How well do first-principles methods describe Mg2NF (I41/amd)?

Density
- calculated, optB86b-vdW: 3.06 g/cm³
- calculated, r²SCAN+D3: 3.15 g/cm³
- calculated, PBE: 2.99 g/cm³
- calculated, r²SCAN+rVV10: 3.12 g/cm³
- calculated, PBEsol: 3.095 g/cm³
- calculated, HSE06: 3.1 g/cm³
- calculated, r²SCAN: 3.1 g/cm³
- lab: 3.07 g/cm³ (tetragonal, X-ray density, powder X-ray diffraction)

Lattice constant a
- calculated, PBEsol: 4.181 Å
- calculated, r²SCAN: 4.161 Å
- calculated, HSE06: 4.166 Å
- lab: 4.186 Å (diffraction)

Volume
- calculated, MS0: 10.89 Å³/atom
- calculated, r²SCAN+rVV10: 10.85 Å³/atom
- calculated, r²SCAN: 10.94 Å³/atom
- calculated, HSE06: 10.93 Å³/atom
- calculated, r²SCAN+D3: 10.76 Å³/atom
- calculated, PBEsol: 10.95 Å³/atom
- calculated, PET-OMat-S (machine-learned potential): 11.3 Å³/atom
- calculated, SevenNet-l3i5 (machine-learned potential): 11.31 Å³/atom
- calculated, OFR2: 10.83 Å³/atom
- calculated, WC: 11.17 Å³/atom
- calculated, vdW-DF-C09: 11.12 Å³/atom
- calculated, PBE: 11.32 Å³/atom
- calculated, PET-OMAD-S (machine-learned potential): 11 Å³/atom
- calculated, LDA: 10.79 Å³/atom
- lab: 11.00 Å³/atom (diffraction)